DFT-PBEsol gives KNa2PO3S (space group Cm) (-0.5% biaxial strain in the (001) plane) a theoretical VBM–CBM gap of 3.95 eV. DFT-PBEsol predicts that ordered In0.5Al0.5P (space group P-4m2) (+1.5% (110) biaxial strain, out-of-plane dimension fixed) has a theoretical VBM–CBM gap of 1.43 eV. In the lab, In0.5Al0.5P (alloy, F-43m) shows a smallest direct gap of 2.69 eV (film, 5 K). hybrid DFT (HSE06) predicts that Mg2Zn2S3Te (space group Amm2) (at 4 GPa) has a theoretical VBM–CBM gap of 2.07 eV. HSE12s gives SrMgZrPt2 (space group I-4m2) (fixed SrMgTiPt2 cell) a theoretical VBM–CBM gap of 0.00 eV. GW (G₀W₀@r²SCAN) predicts that downeyite (SeO2) (+2.25% shear, axes [110] and [001]) has a theoretical VBM–CBM gap of 5.59 eV. DD-PBE0 gives CaAl2S4 (space group R-3m) a theoretical VBM–CBM gap of 3.29 eV. Measurements on CaAl2S4 (Fddd) find a band gap of 4.83 eV (single crystal, 13 K, optical absorption). r²SCAN+D3(BJ) gives In2S3 (space group C2/m) (+2% biaxial strain in the (001) plane) a theoretical VBM–CBM gap of 1.31 eV. Experiment gives unstrained In2S3 (I41/amd) a band gap of 1.96 eV. HSE06+D3 gives C2N2 (space group Pbca) (at 2 GPa) a theoretical VBM–CBM gap of 5.77 eV. HISS predicts that WC-type ZrS (-2% (10-10) biaxial strain) (remark: doubtful) has a theoretical VBM–CBM gap of 0.20 eV. Experimentally, unstrained ZrS (NaCl type, Fm-3m) has a band gap of 0 eV (a metal, no gap). AM05 gives Co2PdAl3 (space group P4/mmm) a theoretical VBM–CBM gap of 0.00 eV. hybrid DFT (HSE06) gives GeSb2Se4 (space group R-3m) (under uniaxial strain of -0.75% in the [0001] direction) a theoretical VBM–CBM gap of 0.37 eV. r²SCAN+rVV10+SOC gives GaAl3As2Sb2 (space group P3m1) (+2.25% shear strain between [0001] and [11-20]) a theoretical VBM–CBM gap of 0.00 eV. HSEsol predicts that Cr2Mn3Al (space group P4/mmm) (+1.5% (001) biaxial strain) has a theoretical VBM–CBM gap of 0.00 eV. hybrid DFT (HSE06) predicts that Nb3W (space group Fm-3m) has a theoretical VBM–CBM gap of 0.00 eV. DFT (LDA) predicts that ordered Sc0.5Al0.5N (space group R-3m) (under uniaxial strain of -0.8% in the [11-20] direction) has a theoretical VBM–CBM gap of 0.62 eV. DD-RSH-CAM predicts that Cs2RbTlPd2S4 (space group Cm) (+2.25% shear strain between [001] and [010]) has a theoretical VBM–CBM gap of 2.71 eV. DFT-PBEsol predicts that ordered HgS0.5Se0.5 (space group Pmm2) has a theoretical VBM–CBM gap of 0.00 eV. hybrid DFT (HSE06) predicts that Au2B (space group Pnnm) has a theoretical VBM–CBM gap of 0.00 eV. GW (G₀W₀@r²SCAN) gives CaAl2SiGeO8 (space group P3) a theoretical VBM–CBM gap of 7.44 eV. HISS+SOC gives Ag2Zn2In2TeSe5 (space group P1) a theoretical VBM–CBM gap of 1.31 eV. HSE03 predicts that Y2Ir2Zn (space group Immm) has a theoretical VBM–CBM gap of 0.00 eV. hybrid DFT (HSE06) predicts that WRh2Cu (space group Fmmm) has a theoretical VBM–CBM gap of 0.00 eV. HISS gives MgHg3RhNi (space group C2/m) a theoretical VBM–CBM gap of 0.00 eV. PBE0 gives bromellite (BeO) (-1.5% (11-20) biaxial strain) a theoretical VBM–CBM gap of 10.50 eV. Experimentally, unstrained BeO (P63mc) has a band gap of 10.5 eV.